Simulation summary

According to LDA, MoO2 in P4_2/mnm (cell parameters taken from PbO2) has an electronic DOS in a window of about ±0.2 eV centered on the Fermi energy of 0.443 states/eV per atom, a spin polarization near the Fermi level of 73.44 % and a largest atomic spin magnetic moment of 1.296 Bohr magnetons.
According to optB88-vdW, AlRbH4 in I-4m2 has a calculated Eg (direct) of 4.413 eV.
At the PBE level, GaInPAs in R3m ((0001) biaxial strain, ε = -0.75%) shows a lowest optical-branch frequency at the BZ center (negative for an imaginary mode) of 56.04 cm^-1.
At the PET-OMat-S (machine-learned potential) level, NiMoGe4 in R-3m shows an elastic stiffness coefficient c44 of 56.03 GPa, a Voigt-Reuss-Hill Poisson ratio ν_VRH of 0.373, an aggregate compressional wave velocity VP of 4.617 km s⁻¹, a speed of sound (shear waves, polycrystal) of 2.075 km s⁻¹ and a ΘD (elastic) of 272.1 K.
At the LDA level, CdPbSe2 in P3m1 shows an electron effective mass of 0.33 m_e.
According to MACE-MPA-0+D3(BJ) (machine-learned potential), 1T-SnSe2 ((0001) biaxial strain, ε = +2%) has a lowest optical-branch frequency at the BZ center (negative for an imaginary mode) of 115.7 cm^-1.
At the PET-OMat-S (machine-learned potential) level, cubic Laves phase Pt2Sr shows an average volume per atom of 20.4 A^3/atom.
Measurements on Si (Fd-3m) find a volume of 20.02 Å³/atom (diffraction). At the Tersoff (force field) level, open-framework Si (Si24) in Cmcm shows an average volume per atom of 22.0 A^3/atom.
At the PBEsol level, TaLaO4 in P-4m2 shows a mh* (harmonic average over directions) of 6.293 m_e.
At the PBEsol level, AuNiIn in P63/mmc shows an electronic DOS in a window of about ±0.2 eV centered on the Fermi energy of 0.450 states/eV per atom.
According to r²SCAN, Ba3ZrTi2O9 in Amm2 (-1% biaxial strain in the (001) plane) has an average volume per atom of 13.3 A^3/atom.
At the PBE level, Al3InSc2N6 in Amm2 shows an average volume per atom of 10.4 A^3/atom.
At the PBE+D3(BJ) level, GaCuAsCl in R3m shows an electronic DOS in a window of about ±0.2 eV centered on the Fermi energy of 0.260 states/eV per atom.
According to PBEsol, Zn2Ge in Fd-3m has an electronic DOS in a window of about ±0.2 eV centered on the Fermi energy of 0.352 states/eV per atom.
At the MACE-MPA-0 (machine-learned potential) level, ZrHfGeSiSe8 in I-4 shows a compression modulus of 61 GPa.
According to PBEsol, ordered AlTe0.5Se0.5 in R3m (cell parameters taken from Ga2TeSe) has a calculated band-gap energy of 0.66 eV.